Li$_{2}$BeSiO$_{4}$ (lithium beryllium silicate) (C222$_{1}$) was studied in r2SCAN meta-GGA, where its density equals 2.65 g/cm³ and its cohesive energy equals 5.70 eV/atom. Measurements on Li2BeSiO4 (liberite, Pc) find a density of 2.688 g/cm³.
Bi-containing Si(001) at +3% strain in equilibrium with a reservoir of Br at Δμ = −0.42 eV was studied in r2SCAN meta-GGA, where its surface energy equals 0.719 J/m², its clearing potential equals -1.11 eV, its distance to a phase boundary equals 0.66 eV and its segregation energy equals -1.82 eV.
CsLaSe$_{2}$ (R-3m) was studied in HSE06 hybrid DFT, where its computed least direct gap equals 3.24 eV.
A (001)-oriented surface of Ca$_{4}$LaO$_{5}$ (I4/m) was studied in r2SCAN meta-GGA, where its work function equals 2.95 eV.
Tl2O (R-3m) was studied in HSE06+D3, where its volume equals 21.6 Å³ per atom. As measured, Tl2O (R-3m) has a volume of 22.51 Å³/atom (diffraction).
PbReO$_{4}$Cl (Pmn2$_{1}$) was studied in HSE06+D3, where its computed least direct gap equals 4.82 eV, its density equals 6.91 g/cm³ and its energy above competing phases equals -4 meV/atom.
The (001) surface of Rh2InGe (Pmmn) was studied in RPBE, where its adsorption energy of H by RPBE equals -0.22 eV, its adsorption energy of CH3 by RPBE equals 0.74 eV and its adsorption energy of H less that of CH3 by RPBE equals -0.96 eV.
Within r2SCAN meta-GGA, Cu2ZrGeS4 (Cm) is found to have a formation energy of -0.84 eV per atom.